compound  symmetry  system  method  remark  result  experimental value
Mg5Li  P-62m  -  r2SCAN  -  resistivity from phonons at 300 K (in the basal plane) 6.661 μΩ cm; resistivity from phonons at 300 K (along c) 5.506 μΩ cm; electron-phonon coupling constant λ 0.227; electrons' mean free path at 300 K 23.31 nm  -
ZnYPd2  P4/mmm  -  r2SCAN  -  density 8.628 g/cm³; mean distance to the nearest neighbour 2.783 Å; lattice constant a 3.359 Å; lattice constant c 6.261 Å; mean distance from the Zn site to its 8 nearest neighbours 2.736 Å  -
TiSiC2  R3m, rhombohedral  +1% [0001] uniaxial strain  rSCAN  -  volume 11.7 Å³/atom  -
SrCaNBr  P2/m, monoclinic  -  PET-OMAD-S (machine-learned potential)  -  bulk modulus 51 GPa  -
GaAl2P2As  P3m1, trigonal  biaxially strained by +0.75% in the (0001) plane  CHGNet 0.3.0 (machine-learned potential)  -  energy relative to the unstrained cell 0.604 meV/atom; mean in-plane stress, positive in tension 0.533 GPa  -
CaSn2Ge2  C2/m, monoclinic  -  PBEsol  -  volume 25.4 Å³/atom  -
Al3NPAs  P3m1, trigonal  -  r2SCAN  -  lattice constant a 3.662 Å; lattice constant c 9.076 Å; density 3.165 g/cm³; mean distance to the nearest neighbour 2.147 Å; shortest distance from P to its first shell of neighbours 2.295 Å; longest distance from P to its first shell of neighbours 2.344 Å  -
Li2CuP  F-43m, cubic  -  r2SCAN  -  density 3.831 g/cm³; mean distance to the nearest neighbour 2.480 Å; lattice constant a 5.728 Å; mean distance from the P site to its 8 nearest neighbours 2.480 Å  -
orthorhombic SiS2  Ibam, orthorhombic  +1.5% [100] uniaxial strain  rVV10  doubtful: it relaxed to a cell whose proportions differ from the given one's by over 8%; without LO-TO splitting  highest zone-center phonon frequency 589 cm-1  unstrained SiS2 (bulk chain structure of edge-sharing tetrahedra, Ibam): highest zone-centre phonon = 630 cm⁻¹ (Raman)
Ba2CuZn  R3m  at 3 GPa  r2SCAN  -  volume 31.9 Å³/atom  -
Cu2ThBr6  P-31m  -  rVV10  -  lowest optical phonon at the zone centre (negative if imaginary) -34.14 cm⁻¹  -
Ga2B2N3As  Cm, monoclinic  -  PET-OMat-S (machine-learned potential)  without LO-TO splitting  highest zone-center phonon frequency 896 cm-1  -
MgNiSi  P4/nmm  -  PET-OMAD-S (machine-learned potential)  -  shear modulus (Hill average) 35.78 GPa; Young's modulus (Hill average) 94.65 GPa; elastic constant C11 148.1 GPa; elastic constant C12 37.33 GPa; elastic constant C13 71.08 GPa; elastic constant C33 152.8 GPa  -
Zn2SnSiN4  I-4  -  PBEsol  -  lowest optical phonon at the zone centre (negative if imaginary) 156.7 cm⁻¹; mean electronic relative permittivity 6.315; long-wavelength refractive index (mean over directions) 2.513  -
Mg3BN3  P4/mmm, tetragonal  -  PET-OMAD-S (machine-learned potential)  -  volume 10.7 Å³/atom  Mg3BN3 (P63/mmc): volume = 12.46 Å³/atom (diffraction)
Cu2ScAlCl8  C2  -  PET-OMat-S (machine-learned potential)  -  formation energy -1.51 eV/atom  -
AlBP2  P3m1  at 1.5 GPa  r2SCAN  -  volume 15.7 Å³/atom  -
HfTiCu  P4/nmm, tetragonal  -  MACE-MPA-0 (machine-learned potential)  -  formation energy -0.12 eV/atom  -
Ga2Se3  I41md, tetragonal  biaxially strained by -1.2% in the (001) plane  PBEsol  -  static dielectric constant 9.0  -
NbCrCo  Imma  at 6 GPa  BEEF-vdW  -  volume 13.0 Å³/atom  -
BaCaOSe  P63mc, hexagonal  -  HSE06  -  elastic constant C13 35.74 GPa; elastic constant C33 64.51 GPa; elastic constant C44 23.95 GPa; Poisson's ratio (Hill average) 0.318; longitudinal speed of sound in a polycrystal 4.161 km/s; transverse speed of sound in a polycrystal 2.149 km/s  -
TaPt3  Pm-3m, cubic  cell parameters taken from TaRu3  PBEsol  -  phonon-limited resistivity at 300 K 39.5 μΩ cm  -
NiTaP2  P63/mmc  -  SevenNet-l3i5 (machine-learned potential)  -  volume 14.1 Å³/atom  -
zinc-blende BeO  -  -  PBEsol  -  volume 6.9 Å³/atom  BeO (P63mc): volume = 6.90 Å³/atom (diffraction)
Y3IrPd2Al3  P-62m, hexagonal  -  TM  -  density of states within about 0.2 eV of the Fermi level 0.674 states/eV per atom  -
cubic CdS  F-43m, cubic  biaxially strained by -0.5% in the (110) plane  r²SCAN-L  -  theoretical band gap 1.32 eV  unstrained CdS (sphalerite, F-43m): band gap = 2.42 eV (298 K)
TiZr4  R-3m, rhombohedral  -  TASK  -  density of states within about 0.2 eV of the Fermi level 1.631 states/eV per atom  -
delafossite CuInO2  -  +0.5% [0001] uniaxial strain  PBEsol  -  lowest optical phonon at the zone centre (negative if imaginary) 124.9 cm⁻¹; mean lattice thermal conductivity at 300 K 28.57 W/(m K); lattice thermal conductivity across the c axis at 300 K 24.36 W/(m K); lattice thermal conductivity along the c axis at 300 K 37.00 W/(m K); mean lattice thermal conductivity at 300 K with a single isotope of each element 29.20 W/(m K)  -
MnAu5  Cmmm  -  PBEsol  -  net magnetic moment 0.71 μB/atom  -
vacancy-ordered double perovskite Rb2SeBr6  Fm-3m  -  r2SCAN  -  volume 33.4 Å³/atom  -
Cs2AgIrCl6  P-3m1  -  r2SCAN  -  lowest optical phonon at the zone centre (negative if imaginary) 40.32 cm⁻¹; mean electronic relative permittivity 3.034; long-wavelength refractive index (mean over directions) 1.742; birefringence (extraordinary less ordinary index) 0.085  -
Zn3S2Se  R3m, rhombohedral  biaxially strained by +3% in the (0001) plane  r2SCAN  -  strain normal to the (0001) plane -1.696 %  -